## K2BiPaO6 (P23, cubic)
r²SCAN results
formation energy from the elements: -2.28 eV per atom

## Mo6Co5Si2 (C2/m, monoclinic)
r²SCAN results
density: 9.36 g/cm³
signed distance to the hull of all other phases (positive above): 1 meV atom⁻¹
atomization energy per atom: 5.34 eV per atom
total density of states (TDOS) at EF: 0.63 per eV per atom

## PbCuV2O8 (C2/m, monoclinic)
r²SCAN+U results
calculated direct band gap: 1.18 eV

## Ca3Cd2As2Se2 (R-3m, rhombohedral)
r²SCAN results
density: 4.78 g/cm³
signed distance to the hull of all other phases (positive above): 12 meV atom⁻¹
atomization energy per atom: 3.57 eV per atom

## Li4ZnGe2TeSe6 (Cc)
r²SCAN+rVV10 results
density: 4.15 g/cm³
signed distance to the hull of all other phases (positive above): 11 meV atom⁻¹
atomization energy per atom: 3.35 eV per atom

## SrCe(AsO4)2 (I-4m2)
HSE06 results
calculated Eg: 3.02 eV

## CsCdAlTe3 (C2221), (310) surface
r²SCAN+rVV10 results
surface formation energy: 0.24 J/m²

## Na4Mg4RuBi3 (P-1)
r²SCAN results
shear modulus μ: 14 GPa
elastic modulus: 36 GPa

## Mn2Ir3Pd2 (I4/mmm, tetragonal)
r²SCAN results
shear modulus μ: 113 GPa
elastic modulus: 288 GPa

## Sc5Mg2Hf2Ga4B16 (R-3m, rhombohedral)
r²SCAN results
⟨γ⟩_Wulff: 1.44 J/m²
surface area fraction of the dominant form on the equilibrium crystal shape: 61 %
particle flatness (Wulff model): 2.99
elongation of the Wulff polyhedron: 1
nanoparticle formation energy (size 5 nm): -0.541 eV per atom

## enargite-type Cu3PS4
r²SCAN results
formation energy from the elements: -0.38 eV per atom

## MgZn2Be3S6 (Pc, monoclinic)
r²SCAN, averaged at 300 K, over all directions results
⟨mh*⟩: 1.16 m₀

## MgBe2F6 (C2/c, monoclinic)
HSEsol results
cell volume per atom: 12.9 Å3/atom

## ZrCo3B2 (R-3m, rhombohedral)
r²SCAN results
formation energy from the elements: -0.48 eV per atom

## V2TeO7 (P212121)
derived from HSE06, and from the study of self-trapping (r²SCAN, with the carrier's self-interaction removed), with any spin-orbit correction results
calculated band gap (including any spin-orbit correction) minus the self-trapped hole level depth: 1.61 eV

## Mg8Hg3MoSbTe11 (P1, triclinic)
r²SCAN+rVV10 results
remark: the magnetic order is undecided
net magnetization: 0.12 μB/atom

## alpha-Y2Si2O7 (P-1)
r²SCAN+rVV10 results
shear modulus μ: 55 GPa
elastic modulus: 141 GPa
expt.: Y2Si2O7 (C2/m): shear modulus 65 GPa; Y2Si2O7 (beta (type C), C2/m): Young's modulus 188 GPa (ceramic, 300 K, nanoindentation)

## BeTiN2 (P63mc)
r²SCAN results
net magnetization: 0.00 μB/atom

## NiBi4 (P4/nbm, tetragonal)
r²SCAN+rVV10 results
cell volume per atom: 26.8 Å3/atom

## AgAlTeSe (I212121)
HSE06 results
calculated direct band gap: 2.07 eV
calculated SOC-corrected band gap: 1.89 eV

## BaGeAs2O6 (1 1 0) (Pa-3, cubic)
r²SCAN results
IP: 5.32 eV

## Ti27N28 (P-3m1, trigonal)
r²SCAN results
formation energy from the elements: -1.89 eV per atom

## MnBe2P2 (P-4m2, tetragonal)
HSE06 results
calculated direct band gap: 1.63 eV

## Ba4SiTe2 (I-42d, tetragonal)
DD-r²SCANH with spin-orbit coupling results
calculated Eg: 1.19 eV

## BaCuBe12 (Fm-3c, cubic)
r²SCAN results
shear modulus μ: 82 GPa
elastic modulus: 188 GPa

## BSe (P63/mmc, hexagonal)
HSE06 results
calculated direct band gap: 3.95 eV
calculated SOC-corrected band gap: 3.22 eV
density: 4.03 g/cm³
signed distance to the hull of all other phases (positive above): 35 meV atom⁻¹

## Sc7ZrV7O29(CO3) (Cm, monoclinic)
HSE06 results
calculated Eg: 4.06 eV

## Tl2ZnB2O5 (C2, monoclinic)
r²SCAN results
net magnetization: 0.00 μB/atom

## La3In2Ga3O12 (Ia-3d, cubic)
r²SCAN results
density: 6.39 g/cm³
signed distance to the hull of all other phases (positive above): -23 meV atom⁻¹
atomization energy per atom: 5.67 eV per atom

## CaMn2O4 (Fddd, orthorhombic)
r²SCANh results
calculated direct band gap: 3.05 eV
density: 4.35 g/cm³
signed distance to the hull of all other phases (positive above): 47 meV atom⁻¹
expt.: CaMn2O4 (marokite, Pbcm): density 4.63 g/cm³ (single crystal, X-ray density)

## Cs2Ni15Ir3In16Sb4 (R3m, rhombohedral)
r²SCAN+rVV10 results
remark: the magnetic order is undecided
net magnetization: 0.03 μB/atom

## AgNiVO4 (R-3, rhombohedral)
r²SCAN+rVV10 results
cell volume per atom: 13.2 Å3/atom